Calculated properties

| Compound | Symmetry | Method | Computed bandgap energy [eV] | experiment |
|---|---|---|---|---|
| LiNbOsSn | F-43m, no. 216 | r²SCAN | 0.53 | - |
| Cs2H6InNa | Fm-3m, no. 225 | HSE06 | 2.21 | - |
| AlSiCN | Pmc21 | r²SCAN | 3.34 | - |
| Au2Ba | P6/mmm, no. 191 | GGA-PBE | 0.00 | - |
| As2Be2O7 | P-3, no. 147 | r2SCAN+rVV10 | 4.71 | - |
| orthorhombic O3PbSr | - | HSE06 | 1.38 | band gap = 1.76 eV (optical) |
| I4MgSr | P2/m, no. 10 | HSE06+D3 | 3.90 | - |
| Cs3AgS2 | R-3c | r2SCAN+rVV10 | 2.46 | - |
| F6KOs | R-3, no. 148 | GGA-PBE | 1.53 | - |
| Co3Li2 | P4/nmm, no. 129 | GGA-PBEsol | 0.00 | - |
| monoclinic Cu2GeS3 | Cc | r²SCAN | 0.27 | band gap = 1.59 eV (exciton photoluminescence) |
| ClI2Zr | Pmmn, no. 59 | HSE06 | 0.77 | - |